Simulation summary

Task: estimate the PBEsol result for V5RhGa2 in P-4m2.
Answer: volume 13.1 Å3/atom

Task: estimate the rigid-ion Morse (force field) result for ordered Sn0.75Si0.25O2 in C222.
Answer: volume 12.1 Å3/atom

Q: What does PBEsol give for Nb5Pb in Cmmm (-0.5% (010) biaxial strain)?
A: The volume is 18.3 Å3/atom.

When B2Co3Dy (P6/mmm) is measured, the volume is 11.13 Å³/atom (diffraction).
Task: estimate the PET-OMat-S (machine-learned potential) result for B2Co3Dy in P6/mmm.
Answer: volume 10.8 Å3/atom

Q: What does r2SCAN give for Al2Ga2STe5 in Cm?
A: The volume is 30.6 Å3/atom.

Task: estimate the r²SCAN+D3(BJ)-ATM result for BaPt4Sr3Te4 in C2/m (uniaxially strained by -0.5% along [010]).
Answer: volume 26.8 Å3/atom

Task: estimate the PBEsol result for Pb3S4Sn in Cmmm (at 4.5 GPa).
Answer: volume 23.6 Å3/atom

When unstrained S (R-3) is measured, the volume is 24.10 Å³/atom (diffraction).
Task: estimate the r²SCAN+D3(BJ) result for rhombohedral S in R-3 (+1.5% (0001) biaxial strain).
Answer: volume 23.6 Å3/atom

Q: What does r²SCAN+rVV10 give for MnO8Re2 in P-3m1 (+1.5% (0001) biaxial strain) (remark: not the ground state; doubtful)?
A: The volume is 15.5 Å3/atom.

Task: estimate the PBEsol result for Co4GaMn3 in P4/mmm.
Answer: volume 11.1 Å3/atom

Q: What does HSE06 give for Mg3Hg2SeTe4 in R3m?
A: The volume is 32.9 Å3/atom.

Q: What does HSE06 give for Ba3O8Sn2Sr in Amm2?
A: The volume is 16.0 Å3/atom.

Task: estimate the PBEsol result for GaN4Ti8 in I4/m.
Answer: volume 12.2 Å3/atom

Task: estimate the MACE-MPA-0 (machine-learned potential) result for Ti5Ta4Ir in P4/mmm.
Answer: volume 17.0 Å3/atom

Task: estimate the r2SCAN result for CoMoTi3V3 in Fmmm.
Answer: volume 14.4 Å3/atom

Q: What does PBEsol give for Co4Cu3Ni in R-3m?
A: The volume is 10.7 Å3/atom.

In the lab, unstrained Ru2Ge3 (Pbcn) shows a volume of 15.11 Å³/atom (diffraction).
Q: What does PBEsol give for Ru2Ge3 in R-3c (+1% biaxial strain in the (10-10) plane)?
A: The volume is 16.9 Å3/atom.

Task: estimate the EAM (force field) result for AgCoNi in P3m1.
Answer: volume 13.4 Å3/atom

Q: What does PBEsol give for SnTe4Y4 in C2/m (-0.75% (100) biaxial strain)?
A: The volume is 30.9 Å3/atom.

Task: estimate the PET-OMat-S (machine-learned potential) result for Co3Ga2IrMn2 in P-4m2.
Answer: volume 12.3 Å3/atom

Q: What does PET-OMat-S (machine-learned potential) give for HfPd5 in Cmmm?
A: The volume is 15.9 Å3/atom.

Task: estimate the rVV10 result for CH4 in I-43m (at 1 GPa) (remark: doubtful: two programs disagree under rVV10).
Answer: volume 7.7 Å3/atom

Experimentally, unstrained Ca2GeO4 (Pnma) has a volume of 14.46 Å³/atom (295 K, diffraction).
Q: What does r2SCAN give for K2NiF4-type Ca2GeO4 (+1.5% (100) biaxial strain)?
A: The volume is 12.0 Å3/atom.

Q: What does PET-OMat-S (machine-learned potential) give for C2CrLa in Amm2 (at 4 GPa)?
A: The volume is 14.0 Å3/atom.